{"compound": "gold magnesium arsenide (AuMg4As3)", "space_group": "P-6m2, #187", "method": "r2SCAN meta-GGA", "calculated bandgap energy [eV]": 0.00}
{"compound": "intermetallic TiZn2", "space_group": "Fd-3m, #227", "method": "DFT-LDA", "calculated bandgap energy [eV]": 0.00}
{"compound": "cesium hexabromoselenate (Cs2SeBr6)", "space_group": "Fm-3m, #225", "method": "PBE+D3", "calculated bandgap energy [eV]": 1.66}
{"compound": "potassium gold sulfide (KAuS5)", "space_group": "Ibam, #72", "system": "+2.4% shear strain between [010] and [001]", "method": "HSE06@PBE", "calculated bandgap energy [eV]": 2.59}
{"compound": "Cs2LiInCl6", "space_group": "Fm-3m", "system": "at 1.5 GPa", "method": "HSE03", "calculated bandgap energy [eV]": 3.96}
{"compound": "anatase-type tin dioxide", "system": "+2% uniaxial strain along [001]", "method": "PBE0@PBE", "calculated bandgap energy [eV]": 4.14, "expt.": "SnO2 (P42/mnm): band gap 3.6 eV (n-type)"}
{"compound": "Tl2TeCl6", "space_group": "Fm-3m, #225", "system": "+2% uniaxial strain along [001]", "method": "GW (G0W0 from PBE)", "calculated bandgap energy [eV]": 3.29}
{"compound": "ZrTa3Nb4N8", "space_group": "P3m1", "system": "at 9 GPa", "method": "r2SCAN meta-GGA", "calculated bandgap energy [eV]": 0.00}
{"compound": "Zr2HfO6", "space_group": "I4/mmm", "system": "at 3 GPa", "method": "HSE06@PBE", "calculated bandgap energy [eV]": 5.44}
{"compound": "lanthanum tantalate (LaTaO4)", "space_group": "P-4m2, #115", "method": "r2SCAN meta-GGA", "calculated bandgap energy [eV]": 2.40}
{"compound": "Ti3SiO8", "space_group": "C2/m", "system": "-2% biaxial strain in the (001) plane", "method": "GFN1-xTB (tight binding)", "calculated bandgap energy [eV]": 1.46}
{"compound": "FeCrB7C", "space_group": "Pm, #6", "method": "r2SCAN meta-GGA", "calculated bandgap energy [eV]": 0.00}
{"compound": "ordered Sn0.1Si0.4Ge0.5", "space_group": "I-4m2, #119", "method": "DFT (PBEsol)", "calculated bandgap energy [eV]": 0.25}
{"compound": "W2MoN3", "space_group": "Amm2", "method": "WC", "calculated bandgap energy [eV]": 0.00}
{"compound": "ordered InGa0.5Al0.5O3", "space_group": "R3, #146", "method": "HSE06@PBE", "calculated bandgap energy [eV]": 3.45}
{"compound": "ordered Cd0.8Zn0.2Se", "space_group": "I-4m2, #119", "system": "-0.8% uniaxial strain along [001]", "method": "HSEsol", "calculated bandgap energy [eV]": 1.49}
{"compound": "Al2AsSb", "space_group": "P3m1", "system": "+2% biaxial strain in the (0001) plane", "method": "GW (G0W0 from PBEsol)", "calculated bandgap energy [eV]": 0.81}
{"compound": "Pd3PtGe2Si2", "space_group": "Pm", "system": "+1% uniaxial strain along [100]", "method": "DFT-LDA", "calculated bandgap energy [eV]": 0.00}
{"compound": "Hf2GeO6", "space_group": "Immm, #71", "system": "on the lattice of Hf2ZrO6", "method": "r2SCAN meta-GGA", "calculated bandgap energy [eV]": 0.94}
{"compound": "lead zirconium titanium oxide (Pb3ZrTi2O9)", "space_group": "P4/mmm, #123", "method": "HSEsol", "calculated bandgap energy [eV]": 2.86}
{"compound": "manganese indium carbide (Mn3InC)", "space_group": "Pm-3m, #221", "system": "spins ferromagnetic", "method": "AM05", "calculated bandgap energy [eV]": 0.00}
{"compound": "InScPI", "space_group": "P4mm, #99", "system": "at 1.5 GPa", "method": "LDA (VWN)", "calculated bandgap energy [eV]": 0.00}
{"compound": "α-SnSe", "space_group": "Pnma", "system": "+2.4% shear strain between [001] and [100]", "method": "HSE06@PBE", "remark": "doubtful: the step to a band edge, which was taken from another method's bands, may not hold here", "calculated bandgap energy [eV]": 1.24, "expt.": "unstrained SnSe (Pnma): band gap 0.88 eV (polycrystal, 95% dense, UV-Vis-NIR reflectance)"}
{"compound": "strontium aluminum zirconium oxide (SrAl2ZrO6)", "space_group": "R32, #155", "method": "revTPSS", "calculated bandgap energy [eV]": 3.72}
{"compound": "HgCd5Se2Te4", "space_group": "P3m1, #156", "method": "DFT-LDA", "calculated bandgap energy [eV]": 0.00}
{"compound": "tetragonal perovskite lead titanate", "system": "-1.5% uniaxial strain along [100]", "method": "GW (G0W0 from PBEsol)", "calculated bandgap energy [eV]": 3.86}
{"compound": "lutetium tantalate (LuTaO4)", "space_group": "P-4m2, #115", "system": "at 1.5 GPa", "method": "PBE0@PBE", "calculated bandgap energy [eV]": 5.22}
{"compound": "PtNiGeSi", "space_group": "Pmn21", "system": "+2.25% shear strain between [100] and [010]", "method": "DFT (PBEsol)", "calculated bandgap energy [eV]": 0.00}
{"compound": "aluminum arsenide (AlAs)", "system": "-3% biaxial strain in the (001) plane", "method": "PBE0@PBE", "calculated bandgap energy [eV]": 2.53, "expt.": "unstrained AlAs (F-43m): band gap 2.16 eV (approximate)"}
{"compound": "Ti3GeO8", "space_group": "Pm, #6", "system": "-1% uniaxial strain along [010]", "method": "DFT (PBEsol)", "calculated bandgap energy [eV]": 2.94}
{"compound": "CsFeTe2", "space_group": "C2/c", "method": "HSE06 hybrid DFT", "calculated bandgap energy [eV]": 1.52}
{"compound": "cobalt monoboride (CoB)", "space_group": "Cmcm, #63", "system": "+2.4% uniaxial strain along [100]", "method": "rev-vdW-DF2", "calculated bandgap energy [eV]": 0.00, "expt.": "unstrained CoB (Pnma): band gap 0 eV (a metal, no gap)"}